Calculated properties

r2SCANh run on double perovskite Ca2NiOsO6 finished: total magnetic moment per atom = 0.0 μB per atom; vs measured: saturation moment per atom 0.048 μB (powder, 5 K, SQUID hysteresis loop to 5 T)